Simulation summary

Cd2SeTe (space group R-3m) by PET-OMAD-S (machine-learned potential) (remark: without LO-TO splitting) => ω_max(Γ) 135 cm^-1
rock-salt AgCl (space group Fm-3m) by DFT-PBEsol => bulk modulus 58 GPa [lab value: bulk modulus 44.1 GPa (298 K, adiabatic)]
NaPF6 (space group #225) by PET-OMAD-S (machine-learned potential) => bulk modulus 22 GPa
HgAlGaS4 (space group #3), +4.5% shear deformation between [010] and [100] by DFT-PBE => calculated direct gap Eg,dir 1.932 eV
RuAl2 (space group #139), at 12 GPa by DFT-PBE => volume per atom 13 Å³ per atom
HfZrS2Se2, sheet, isotropic in-plane strain of -1% by DFT-PBE => lowest Γ-point phonon frequency excluding acoustic modes (imaginary reported as negative) 46.12 cm^-1
ordered Sn0.5Ge0.25Si0.25 (space group #115), biaxially strained by -1.5% in the (001) plane by PBE+D3 => lowest Γ-point phonon frequency excluding acoustic modes (imaginary reported as negative) 54.67 cm^-1
In2GaAlN4 (space group #8), biaxially strained by +2.4% in the (001) plane by DFT-PBEsol => hole effective mass (harmonic mean over directions) 0.233 m₀, strain energy per atom 12.00 meV atom⁻¹, average in-plane stress (tensile positive) 6.111 GPa
Mn3Cu2O5 (space group #166) by DFT-PBE => total magnetic moment per atom 1.3 μB per atom
cubic perovskite KNiF3 (space group Pm-3m) by mBJ => largest local magnetic moment (spin contribution) 1.852 μ_B [lab value: ordered moment 2.2 μB (perovskite, for Ni)]
CsPdCrF6 (space group #74) by PBE+U => lattice parameter a 7.619 angstrom, cell length b 7.631 angstrom, cell length c 10.69 angstrom
Bi2S3, sheet by DFT-PBE => calculated electronic band gap 1.1 eV
In6P5As (space group #21) by DFT-PBEsol => volume per atom 26 Å³ per atom
Pt3Ni5Ge2Si2 (space group P3m1) by DFT-PBEsol => average DOS within approximately ±0.4 eV of the Fermi level 0.428 states/eV per atom
YInN2 (space group #123) by rSCAN => volume per atom 14 Å³ per atom
cuprite (Cu2O), biaxially strained by +1.2% in the (110) plane by DFT-r2SCAN => volume per atom 13 Å³ per atom [lab value: unstrained Cu2O (Pn-3m): volume 12.97 Å³/atom (diffraction)]